MS-B86bl predicts that tetragonal MgV2O4 (magnesium vanadium oxide) (space group I41/amd, #141) (remark: not the ground state) has a density of states N(E) averaged over approximately EF ± 0.4 eV of 0.493 states/eV per atom, a DOS spin polarization near EF of 99.33 % and a maximum local spin moment of 1.859 μB. When it is measured, the ordered moment is 0.7 μB (for V, neutron diffraction).

r2SCAN+rVV10+SOC gives Pb substituting for Al (site 3 of 5) in Ba2Al7Ge (space group P-4m2) (1 in 28) a density of states N(E) averaged over approximately EF ± 0.4 eV of 0.256 states/eV per atom.

r2SCAN+rVV10 gives CaCd3O4 (space group P4/mmm) a density of states N(E) averaged over approximately EF ± 0.4 eV of 0.038 states/eV per atom.

r2SCAN+SOC predicts that antimony at the arsenic position in hexagonal Zr5Pb3As (zirconium lead arsenide) (space group P63/mcm, #193) (1 in every 4 substituted) has a density of states N(E) averaged over approximately EF ± 0.4 eV of 0.488 states/eV per atom.

r2SCAN+SOC predicts that a neutral B interstitial in CaCu6As2 (space group P4/mmm) (36-atom cell) has a density of states N(E) averaged over approximately EF ± 0.4 eV of 0.292 states/eV per atom.

PBEsol gives tetragonal FeNbGe2 (iron niobium germanide) (space group P4/nmm, #129) a density of states N(E) averaged over approximately EF ± 0.4 eV of 0.629 states/eV per atom, a DOS spin polarization near EF of -28.97 % and a maximum local spin moment of 2.476 μB.

LDA predicts that a neutral vacancy on the nitrogen sublattice in cubic Ca3GaN (calcium gallium nitride) (space group Pm-3m, #221) (35 atoms/cell) has a density of states N(E) averaged over approximately EF ± 0.4 eV of 0.735 states/eV per atom.

r2SCAN+rVV10 gives indium at the aluminum position in Cr3Si-type Mo3Al (In doping level: 6.25%) a density of states N(E) averaged over approximately EF ± 0.4 eV of 0.434 states/eV per atom.

HSE06 gives the (110) surface of PtGe2 (space group Pnnm) (16.9 Å film) a density of states N(E) averaged over approximately EF ± 0.4 eV of 0.272 states/eV per atom.

r²SCAN predicts that trigonal Zr3PdCu2Al3 intermetallic (space group P31m, #157) has a density of states N(E) averaged over approximately EF ± 0.4 eV of 0.504 states/eV per atom.

PBEsol gives hexagonal Ta3V2N5 (tantalum vanadium nitride) (space group P-6m2, #187) a density of states N(E) averaged over approximately EF ± 0.4 eV of 0.137 states/eV per atom.

PBEsol gives hexagonal CePd2In intermetallic (space group P63/mmc, #194) a density of states N(E) averaged over approximately EF ± 0.4 eV of 2.527 states/eV per atom, a DOS spin polarization near EF of 40.56 % and a maximum local spin moment of 0.476 μB. In the lab, it shows an ordered moment of 0.11 μB (for Ce, In NMR and NQR in the antiferromagnetic state).